Formula  Space group  Case  Functional  Remark  Theoretical band gap [eV]  experiment
β-Bi2Ti4O11  -  -  MS-B86bl  -  2.5  Bi2Ti4O11 (monoclinic, C2/c): optical gap = 3.24 eV (powder, UV-Vis diffuse reflectance)
Al2PAsO8  Cmmm  +1.2% shear strain between [001] and [100]  DFT (LDA)  -  1.9  -
CsLaS2O8  P-3m1  -  DFT-r2SCAN  -  5.4  -
Rh2AgIn  P4/mmm  -  HSE03  -  0.0  -
Sc2TiC2  C2/c  on the lattice of Sc2VC2  DFT-HSE06  -  0.0  -
GeAs4STe6  P-3m1  -  LDA (VWN)  -  0.3  -
La6Tl3In  Pmm2  -  DFT-HSE06  -  0.0  -
AgPdIn2Bi2  F222  -  DFT-r2SCAN  -  0.0  -
TaGe2  Fddd  -  DFT (LDA)  -  0.0  TaGe2 (C40, P6222): band gap = 0 eV (a metal, no gap)
rock-salt GaTe  Fm-3m  -3% uniaxial strain along [111], other dimensions held  rMS-RPBEl  -  0.0  unstrained GaTe (layered, C2/m): band gap = 1.8 eV (0 K)
MgLa2SiO6  I4/m  -  DD-r2SCANH  -  5.7  -
Sr5MgN2Sb2  I4/mmm  -  B3PW91  -  1.0  -
monoclinic LiMnO2  C2/m  -  PBEsol+SOC  not the ground state  0.2  -
SrMgGa2  R3m  -  DFT-r2SCAN  -  0.0  -
Cd2SeTe  R3m  -  HISS  -  1.3  -
GaAl3N4  P3m1  +1.5% uniaxial strain along [0001], other dimensions held  DFT-HSE06  -  4.5  Al0.75Ga0.25N (alloy, wurtzite, P63mc): band gap = 5.25 eV (film, 300 K, deep-UV photoluminescence)